compound, space group, case, expt., method, remark, V/N [Å^3/atom]
Ba3Ge4, "Immm, No. 71", -, Ba3Ge4 (Cmmm): volume 31.12 Å³/atom (diffraction), DFT-PBEsol, -, 29.6
pyrite-type GeO2, -, -, GeO2 (P42/mnm): volume 9.21 Å³/atom (diffraction), AM05, -, 8.7
Mo2Cr3C2, "C2/m, No. 12", +2.4% [100] uniaxial strain, -, DFT-r2SCAN, -, 10.5
C24H12Cl4N4O2S8, "P-1, No. 2", pressure: 1.5 GPa, "C24H12Cl4N4O2S8 (P-1) at ambient pressure: volume 13.26 Å³/atom (293 K, diffraction)", DFT (LDA), -, 11.0
CoFeBi2O8, "Cmmm, No. 65", -, -, DFT-r2SCAN, "doubtful: the run may have ended in a false, metastable or unconverged electronic or spin state", 11.6
LiOsBr6, R-3m, at 1 GPa, -, DFT-r2SCAN, -, 33.2
Ba2IrCuO6, "Fm-3m, No. 225", -, -, DFT-PBEsol, -, 13.0
TlInB2O6, "R-3, No. 148", (11-20)-plane biaxial strain: -2%, -, PET-OMAD-S (machine-learned potential), -, 10.8
LaYScAlO6, "R3, No. 146", -1% [11-20] uniaxial strain, -, DFT-PBEsol, -, 12.2
Pb2Y2ZnW2O12, "R-3, No. 148", (0001)-plane biaxial strain: +1%, -, SevenNet-l3i5 (machine-learned potential), -, 13.4
CsGeSbBr6, P312, -, -, DFT-PBEsol, -, 40.0
WPd2NiGe2, "P-4m2, No. 115", -, -, PET-OMat-S (machine-learned potential), -, 15.2
Sc4SbTe3, "Pmm2, No. 25", -, -, HISS, -, 25.6
Ni3Ir2PtCu9, Cm, -, -, PET-OMat-S (machine-learned potential), -, 12.5
Bi2Se3O10, "C2/c, No. 15", -, "volume 14.59 Å³/atom (173 K, diffraction)", MACE-MPA-0 (machine-learned potential), -, 16.1
Rb3TeO3F3, "R3, No. 146", -, -, DFT-r2SCAN, -, 19.0